Computed values

revTPSS run on orthorhombic HoAu3 (space group Pmmn, #59) finished: mean atomic volume = 18.9 Å³ per atom [measured: volume 19.13 Å³/atom (diffraction)]
LDA run on perovskite potassium zinc trifluoride (space group Pm-3m, #221) finished: ΔE_f = -2.77 eV per atom
vdW-DF2 run on monoclinic Zn2MoO4(SeO3) (space group P21, #4) finished: calculated smallest valence-to-conduction band separation at the same k-point = 3.52 eV
r2SCAN+rVV10 run on orthorhombic Ba4Ru3O10 (space group Cmce, #64) finished: ΔE_f = -2.23 eV per atom
PET-OMat (a learned potential that was trained on PBE), at its own relaxed structure and not DFT's run on orthorhombic dilithium metasilicate (space group Cmc21, #36) finished: ΔE_f = -2.55 eV per atom [measured: formation enthalpy -1649.5 kJ/mol, or -2.8493 eV/atom (orthorhombic, 298.15 K)]
LAK run on B2 MgAg (space group Pm-3m) finished: elastic tensor component C33 = 74.1 GPa, elastic tensor component C44 = 45.8 GPa, elastic tensor component C66 = 45.8 GPa [measured: C44 47.55 GPa (beta', single crystal, 300 K)]
revPBE+D3 run on orthorhombic strontium diazide (space group Fddd, #70) finished: lattice parameter a = 6.221 Å, unit-cell edge length b = 11.633 Å, unit cell dimension c = 11.867 Å [measured: a = 6.12, b = 11.546, c = 11.826 Å (single crystal, single-crystal X-ray diffraction, on the paper's own axes)]
BLYP run on tetragonal zinc(II) fluoride (remark: the highest polar mode's) finished: TO phonon frequency at Γ = 333 cm-1
HSE06+D3 run on CaIrO3 (space group Cmcm) (remark: in its own antiferromagnetic order) finished: total magnetic moment per atom = 0.00 μ_B/atom [measured: saturation moment per atom 0.008 μB (polycrystal, 5 K, SQUID magnetometry)]
r2SCAN+D4 run on Sr2CuO2Br2 (space group I4/mmm) finished: ΔE_f = -2.21 eV per atom
PBE0 run on antiferroelectric orthorhombic lead hafnium oxide finished: ΔE_f = -2.59 eV per atom
r2SCANh run on pyrite-type manganese ditelluride (space group Pa-3, #205) finished: lattice parameter a = 6.987 Å [measured: a = 6.951 Å (pyrite)]
PBE+D3 run on BaB6 (space group Pm-3m) finished: lattice parameter a = 4.237 Å [measured: a = 4.262 Å (cubic)]
HISS run on rock-salt burnt lime, structure from r2SCAN relaxation finished: calculated E_g = 6.19 eV [measured: band gap 7.0 eV (NaCl type, approximate value)]
HSE06+D3 run on γ'-molybdenum monocarbide (space group P63/mmc, #194) finished: mean atomic volume = 10.0 Å³ per atom
r2SCANh run on B2 LaAg finished: ΔE_f = -0.27 eV per atom
HSEsol run on rock-salt europium monotelluride finished: m_spin(Eu) = 6.95 Bohr magnetons [measured: ordered moment 6.94 μB (NaCl type, for Eu, extrapolated to 0 K)]
r²SCAN run on modified-fluorite ruthenia finished: atomisation energy per atom = 5.11 eV per atom [measured: RuO2 (P42/mnm): cohesive energy 5.02 eV per atom (heats of formation)]
PBE0 run on tetragonal titanium dodecaberyllide finished: elastic tensor component C33 = 346 GPa, elastic tensor component C44 = 143 GPa, elastic tensor component C66 = 125 GPa
rev-vdW-DF2 run on orthorhombic RTP (space group Pna21, #33) finished: elastic tensor component C33 = 161 GPa, elastic tensor component C44 = 53.5 GPa, elastic tensor component C66 = 44.7 GPa
PBE0 run on K2CuGa3Se6 (space group C2/c), on the r2SCAN+rVV10 structure finished: calculated smallest valence-to-conduction band separation at the same k-point = 3.06 eV
optB88-vdW run on hexagonal CeNi2Al3 (space group P6/mmm, #191) finished: P-wave velocity = 5.98 km s⁻¹, transverse acoustic velocity = 3.42 km s⁻¹, Debye temperature = 446 K
HSE06+D3 run on tetragonal copper(II) metaarsenite (space group P42/mbc, #135) finished: calculated smallest valence-to-conduction band separation at the same k-point = 3.84 eV
PBE0 run on monoclinic disodium trititanate (space group P21/m, #11) finished: mean atomic volume = 12.1 Å³ per atom [measured: volume 12.16 Å³/atom (diffraction)]